{"compound": "PbO (lead monoxide)", "space_group": "P4/nmm, tetragonal", "method": "rVV10", "bulk modulus [GPa]": 32, "observed": "bulk modulus = 23.1 GPa (powder, high-pressure X-ray diffraction)"}
{"compound": "MoSi6TaTi", "space_group": "P2, monoclinic", "method": "WC", "density of states within about 0.2 eV of the Fermi level [states/eV per atom]": 0.335}
{"compound": "CsRbSn2I6", "space_group": "P4/mmm", "system": "at 2 GPa", "method": "DFT (PBEsol)", "lattice constant a [Å]": 5.965, "lattice constant c [Å]": 11.92, "density [g/cm³]": 4.768, "mean distance to the nearest neighbour [Å]": 3.224, "mean distance from the Sn site to its 6 nearest neighbours [Å]": 2.981}
{"compound": "N5Sc4Y", "space_group": "Immm, orthorhombic", "system": "(100) biaxial strain, ε = -3%", "method": "LAK", "volume [Å³/atom]": 11.8}
{"compound": "CaNiO8V3", "space_group": "R-3m, rhombohedral", "method": "PBE+U", "lattice constant a [Å]": 5.910, "lattice constant c [Å]": 17.12}
{"compound": "δ-molybdenum mononitride", "space_group": "P6_3mc, hexagonal", "system": "ε_[0001] = +1%, uniaxial", "method": "DFT (PBE)", "mean transverse strain [%]": -0.294}
{"compound": "AgAl3Cu2", "space_group": "P2/m, monoclinic", "method": "DFT (r2SCAN)", "volume [Å³/atom]": 14.3}
{"compound": "LaNbO4 (lanthanum niobate)", "space_group": "P-4m2, tetragonal", "method": "DFT (PBE)", "density [g/cm³]": 6.360, "mean distance to the nearest neighbour [Å]": 2.162, "lattice constant a [Å]": 3.646, "lattice constant c [Å]": 5.808, "mean distance from the La site to its 4 nearest neighbours [Å]": 2.292, "observed": "LaNbO4 (monoclinic, C2/c): density = 5.906 g/cm³ (powder, X-ray density, XRD unit cell)"}